{"compound": "PdSn4", "space_group": "Ccce", "observed": "volume = 23.55 Å³/atom (diffraction)", "method": "PBE", "cell volume per atom [Å³/atom]": 25}
{"compound": "In3P2Sb", "space_group": "P3m1", "method": "PBEsol", "C44 [GPa]": 22.81}